Simulation summary

compound	symmetry	system	measured	method	result
β-HgS	F-43m	-	HgS (F-43m): optical gap 0.54 eV (film, absorption edge from transmission and reflection)	MS2	computed VBM–CBM gap 0.00 eV
V4AlSn	I422	-	-	HSE	heat of formation 0.13 eV atom⁻¹
MgPtNiIn	#216	external pressure of 8 GPa	-	r²SCAN	mean atomic volume 14.8 Å³/atom
CdGa2S2Se2	#1	-	-	GGA-PBEsol	mean atomic volume 23.7 Å³/atom
AuCd-type MoPt	-	-1.5% biaxial strain parallel to (001)	-	r²SCAN	longest Pt–X distance (X = first-shell neighbor) 2.848 Å; (001) out-of-plane strain 1.086 %
ScMnRh2	#123	-	-	WC	net magnetic moment μ 1.07 μ_B/atom
WMnFeGa	#111	-	-	r²SCAN	heat of formation 0.13 eV atom⁻¹
NiW8	#139	in the TiW8 lattice	-	GGA-PBEsol	DOS near EF (about ±0.2 eV) 0.857 states/eV per atom